Formula	Symmetry	System	Functional	Remark	Result	observed
In2AlPSb2	Cm	-	PBEsol	-	theoretical band-gap energy 0.29 eV	-
MgO	Fm-3m	-	HSE06@PBE	-	theoretical band-gap energy 6.89 eV	band gap 8.0 eV (probably optical gap)
beta-cobalt monoaluminide	-	-	PBE	doubtful: it includes the strain energy of another functional's geometry	formation energy per atom -0.58 eV per atom	formation enthalpy -26.4 kcal/mol (CsCl type)
hcp copper	P6₃/mmc	(0001) surface, 6.3 Å thick film	r2SCAN	doubtful	density of states N(E) averaged over approximately E_F ± 0.2 eV 0.346 states/eV per atom	-
WSeTe	R3m	-	B3LYP	-	theoretical band-gap energy 1.61 eV	-
NaBi₃	P6₃/mmc	-	PBE+D3(BJ)	-	density of states N(E) averaged over approximately E_F ± 0.4 eV 0.441 states/eV per atom	-
RuNiSi₂	P2₁	(001) surface, 4.6 Å thick film	PBEsol	-	WF 4.48 eV	-
RuVO4	Cmmm	(100) surface, 6.5 Å film	PBEsol	-	WF 5.17 eV	-
MoSeTe	P6₃mc	-	HSE06@PBE	-	theoretical min. direct gap 1.832 eV	-
kesterite Ag₂ZnSiSe₄	-	-	PBE	-	bulk modulus B_0 51 GPa	-
PdNiSi₂	-	(010) film, ca. 11 Å thick, in the ordered crystal's own setting, outermost Si sites occupied by Ge	PBEsol	-	average nearest-neighbour interatomic distance 2.358 Å; vertical height h between the lowest and highest atoms 9.976 Å; nearest-neighbour separation between a substitutional atom and the host film 2.361 Å	-
Cu₂InGaO₄	P-3m1	-	MACE-MPA-0 (machine-learned potential)	-	average volume per atom 12.9 Å^3/atom	-
Nb₂Mo₄IrPt	Pm	neutral niobium vacancy (V_Nb) (site 1 of 2), 32-atom supercell	LDA	-	density of states N(E) averaged over approximately E_F ± 0.4 eV 0.974 states/eV per atom	-
InGaSeTe	R3m	sheet, 2 ML	r2SCAN+D3(BJ)	doubtful	ionization potential 5.12 eV	-
zinc blende magnesium selenide	F-43m	iron-for-magnesium substitution (Fe_Mg), 1-in-27 replacement	r2SCAN	-	net spin magnetisation per cell 4 Bohr magnetons; maximum local spin moment 3.445 Bohr magnetons	-
delta-gallium monoselenide	-	sheet, 1-layer	SCAN	-	ionization potential 6.12 eV	GaSe (phase not stated): ionisation energy 5.4 eV
Ba₂ZrTiO₆	P4/mmm	-	PET-MAD-S 1.6+D3(BJ) (machine-learned potential)	-	E_mix (ref. BaTiO₃ and BaZrO₃, both Pm-3m) 9.421 meV/atom	-
rock salt barium monosulfide	Fm-3m	(110) surface, 11.2 Å thick film	PBEsol	-	average nearest-neighbour interatomic distance 3.079 Å; film thickness t from the outermost nuclear positions 8.772 Å; shortest nearest-neighbor distance 3.047 Å	-
titanium(II) selenide	Pnma	(100) surface, 6.4 Å thick film	PBEsol	-	WF 4.70 eV	-
Be₃ZnO₄	Amm2	(010) surface, 6.8 Å thick film	PBE0@PBE	-	ionization potential 6.12 eV	-
molybdenum mononitride	P6₃/mmc	oxygen-for-nitrogen substitution (O_N), 25% O substitution	vdW-DF-cx	-	density of states N(E) averaged over approximately E_F ± 0.4 eV 0.588 states/eV per atom	-
Ge₂SSe	P2₁/m	sheet, 3 ML	rev-vdW-DF2	-	ionization potential 4.88 eV	Ge2SSe (alloy, Pnma): ionisation energy 5.6 eV (XPS)
HfTaS₂Te₂	P2/m	sheet, 3 ML	r2SCAN+D3(BJ)	-	density of states N(E) averaged over approximately E_F ± 0.2 eV 0.474 states/eV per atom	-
ZrSn₃Se₈	P-3m1	sheet, 2 ML	r2SCAN+D3(BJ)	-	electron effective mass m* 0.30 m0	-
Si3Ge5	P1	-	Tersoff (force field)	-	mixing energy relative to Si and Ge in the Ia-3 structure 8.175 meV/atom	-
rock-salt VC	Fm-3m	Ti substituting for V, 1 in 16	r2SCAN	-	substitution energy -0.87 eV	-
hafnium titanate	I-4m2	-	HSE06	-	theoretical band-gap energy 3.72 eV	HfTiO4 (orthorhombic, Pbcn): optical gap 3.42 eV (film, as deposited, indirect allowed transition, XPS Hf:Ti 0.48:0.52, optical absorption)
α-PbO2-type SnO2	Pbcn	(100) surface, 7.2 Å film	PBE+rVV10L	-	ionization potential 7.94 eV	SnO2 (rutile, P42/mnm): ionisation energy 8.5 eV
bismuth oxyselenide	I4/mmm	(101) surface, 3.7 Å thick film	revPBE+D3(BJ)	-	electron affinity χ 3.04 eV	-
PbFBr	P4/nmm	S substituting for Br, 1 in 8	vdW-DF	-	net spin magnetisation per cell 1 Bohr magnetons; maximum local spin moment 0.715 Bohr magnetons	-
Na₂Be₂O₃	P2₁/c	mercury-for-sodium substitution (Hg_Na), 1-in-8 replacement	r2SCAN+rVV10	doubtful: it includes the strain energy of another functional's geometry	substitution energy 4.69 eV	-
In₃SbAs₂	Cmc2₁	-	MACE-MPA-0+D3(BJ) (machine-learned potential)	-	isotropic aggregate V_S 1.849 km/s; θ_D^el 197.6 K	-